Calculated properties

1. YScN2 (space group No. 8): PBEsol formation energy -1.93 eV per atom
2. Ga3AsSb2 (space group No. 156): LAK (remark: doubtful) density of states within about 0.2 eV of the Fermi level 0.013 states/eV per atom
3. FeNiSi4 (space group R-3m): PET-OMat-S (machine-learned potential) shear modulus (Hill average) 43.59 GPa, Young's modulus (Hill average) 118.8 GPa, elastic constant C11 209.8 GPa, elastic constant C12 114.2 GPa, elastic constant C13 109.2 GPa, elastic constant C33 214.9 GPa
4. double perovskite Ba2ZnMoO6: PBEsol (remark: doubtful) static dielectric constant 35.7
5. CrFeO3 (space group R32): PBEsol (remark: doubtful: it includes the strain energy of another functional's geometry) formation energy -1.63 eV per atom
6. ScInAl2O6 (space group R32), R32 order with 0% unlike pairs: MACE-MPA-0 (machine-learned potential) volume 10.6 Å³ per atom
7. MgSnGe2O4 (space group No. 8): HSE06@PBE theoretical smallest direct gap 2.134 eV
8. In4PAs2Sb (space group R3m), +3% biaxial strain in the (0001) plane: SevenNet-l3i5 (machine-learned potential) energy relative to the unstrained cell 14.15 meV/atom, mean in-plane stress, positive in tension 2.391 GPa
9. tetragonal rutile vanadium dioxide, +2.4% axial strain along [001] at fixed cross-section: PBE net magnetic moment 0.33 μB per atom
10. ordered TiGe0.25Si1.75 (space group No. 5), +2.4% shear deformation between [001] and [010]: PBEsol theoretical band gap 0.00 eV
11. Ta4Cr2N3 (space group C2/m): MACE-MPA-0 (machine-learned potential) bulk modulus 197 GPa
12. Ge2N2O (space group No. 36): PBE theoretical band gap 2.51 eV
13. dyscrasite (Ag3Sb) (space group No. 25): LDA formation energy 0.10 eV per atom [observed: formation enthalpy -0.5199 kJ/mol (powder, EMF)]
14. rock-salt PbSe (space group Fm-3m), -0.8% biaxial strain in the (110) plane: PBEsol (remark: doubtful: the gap is so narrow that the bands may be crossed or inverted) theoretical band gap 0.07 eV [observed: unstrained PbSe (NaCl type, Fm-3m): band gap 0.26 eV (at L)]
15. FePtPdNi (space group No. 47), (100) in-plane biaxial strain of -2.4%: PET-OMat-S (machine-learned potential) energy relative to the unstrained cell 6.217 meV/atom, mean in-plane stress, positive in tension -2.730 GPa
16. HfPtS2Te2, nanosheet, uniaxial ε = +1.5% along the shortest lattice translation: r2SCAN+rVV10 theoretical band gap 0.00 eV
17. 3C-silicon carbide: r²SCAN energy relative to the R3m structure 0.07 meV/atom
18. cubic zirconium mononitride: AM05 elastic constant C44 125.7 GPa, Poisson's ratio (Hill average) 0.248, longitudinal speed of sound in a polycrystal 8.136 km/s, transverse speed of sound in a polycrystal 4.708 km/s, elastic Debye temperature 682.5 K [observed: C44 138 GPa (295 K, neutron scattering), Poisson's ratio 0.25, Debye temperature 515 K (calorimetric, heat capacity)]
19. ordered In1.5Ga0.5O3 (space group No. 146): r²SCAN theoretical band gap 2.01 eV
20. Cs2TlCoF6 (space group No. 12): r²SCAN largest spin moment on one atom 3.220 μB
21. NbW3S8 (space group P-6m2), at 0.5 GPa: PBE+D3(BJ) volume 17.5 Å³ per atom
22. GaAlNP (space group No. 25), (001) in-plane biaxial strain of -2%: PBE theoretical band gap 0.00 eV
23. ZnNiTi2O6 (space group R3): PBE formation energy -2.25 eV per atom
24. K2CaC2O6 (space group R-3m): r²SCAN volume 13.7 Å³ per atom [observed: volume 13.76 Å³/atom (diffraction)]
25. In2ClI (space group Amm2): HSE06 theoretical smallest direct gap 1.747 eV
26. ordered Si1.5Ge0.5C (space group No. 44): PET-OMat-S (machine-learned potential) volume 13.3 Å³ per atom
27. Ta2TiCrO8 (space group No. 44): PBE (remark: doubtful) density of states within about 0.4 eV of the Fermi level 0.239 states/eV per atom, spin polarisation near the Fermi level 41.81 %
28. Rb2Sn2O5 (space group No. 123), +1.2% [100] uniaxial strain: PBEsol theoretical band gap 0.00 eV
29. ordered Cd0.25Zn0.75Te (space group No. 38): PBE hole mass (harmonic mean over directions) 0.171 m_e
30. Nb3Ru2Al7 (space group No. 69): PBEsol density 6.061 g/cm³, mean distance to the nearest neighbour 2.719 Å, lattice constant a 5.461 Å, lattice constant b 8.148 Å, lattice constant c 16.50 Å, mean distance from the Ru site to its 12 nearest neighbours 2.784 Å
31. MoAg (space group No. 187): PW91 (remark: without LO-TO splitting) highest zone-center phonon frequency 187 cm⁻¹
32. Zr2FePd3 (space group No. 166): EAM (force field) (remark: without LO-TO splitting) highest zone-center phonon frequency 306 cm⁻¹